First-principles data

LuCuS2 [P3m1] was studied in revPBE, where its heat of formation equals -1.28 eV atom⁻¹.
Within EAM (force field), TiCu2Al [Fm-3m] is found to have an atomic volume of 14.5 Å³/atom. As measured, TiCu2Al (Fm-3m) has a volume of 13.66 Å³/atom (diffraction).
Within PET-OMat-S (machine-learned potential), 4H-gold is found to have a K0 of 132 GPa. Experiment gives Au (Fm-3m) a bulk modulus of 171.7 GPa (298 K, adiabatic, from single-crystal constants).
NaNSiO [R3m] was studied in r2SCAN meta-GGA (remark: doubtful: the gap is so narrow that the bands may be inverted), where its hole effective mass mh* harmonically averaged over directions equals 1.057 m0.
ScYN2 [R3m, rhombohedral] (constrained to the ScInN2 lattice) was studied in DFT (PBEsol) (remark: without LO-TO splitting), where its highest phonon wavenumber at q = 0 (without LO–TO splitting) equals 653 cm⁻¹.
B2 RhIn was studied in r2SCAN+SOC, where its density of states N(E) averaged over approximately EF ± 0.2 eV equals 0.594 states/eV per atom and its average Fermi velocity equals 4.117 10⁵ m/s.
cubic aluminium arsenide (uniaxial strain ∥ [001]: -1%) was studied in GW (G0W0 from PBE), where its calculated lowest direct band-gap energy E_dir equals 2.945 eV. Measurements on unstrained AlAs (F-43m) find a smallest direct gap of 3.13 eV (Γ point).
InAlNSb [R3m, rhombohedral] (constrained to the InGaNSb lattice) was studied in vdW-DF-cx, where its density of states N(E) averaged over approximately EF ± 0.2 eV equals 0.232 states/eV per atom.
Within PET-OMAD-S (machine-learned potential), 2H-copper scandium oxide [P6_3/mmc, hexagonal] is found to have a K0 of 143 GPa.
Within rSCAN, BePd2 [I4/mmm, tetragonal] is found to have a density of states N(E) averaged over approximately EF ± 0.2 eV of 0.292 states/eV per atom and an average Fermi velocity of 8.823 10⁵ m/s.
Within r2SCAN meta-GGA, L12 PdCu3 [Pm-3m, cubic] ((001) plane strained biaxially by -0.8%) is found to have a ρλ figure of merit for c-axis transport of 7.931 10⁻¹⁶ Ω m², a strain energy of 0.850 meV atom⁻¹ and a mean in-plane stress σ∥ (positive = tensile) of -1.385 GPa.
Within DFT (PBEsol), Hf3TaC4 [Pm-3m, cubic] is found to have a K0 of 280 GPa.